Simulation summary

Within GGA-PBEsol, Ca₃SSi in P3m1 (2 GPa) is found to have a volume of 25.4 Å³ per atom.
Within r²SCAN, B2 CoFe in Pm-3m is found to have a volume of 11.4 Å³ per atom. In the lab, it shows a volume of 11.66 Å³/atom (diffraction).